Computed values

DFT (PBEsol) gives the (001) ScAlO$_{3}$ surface (C2/m, #12) (film 11.5 angstroms in thickness) a calculated electronic band gap of 3.33 eV.

In the lab, InAs0.6Sb0.4 (random alloy without CuPt ordering, F-43m) shows a band gap of 0.12 eV (film, 13 K, photoluminescence). DFT (PBEsol) gives the (100) surface of In5As3Sb2 (I-4m2) (6.7 Å film) (remark: doubtful: the gap is so narrow that the bands may be crossed or inverted) a calculated electronic band gap of 0.08 eV.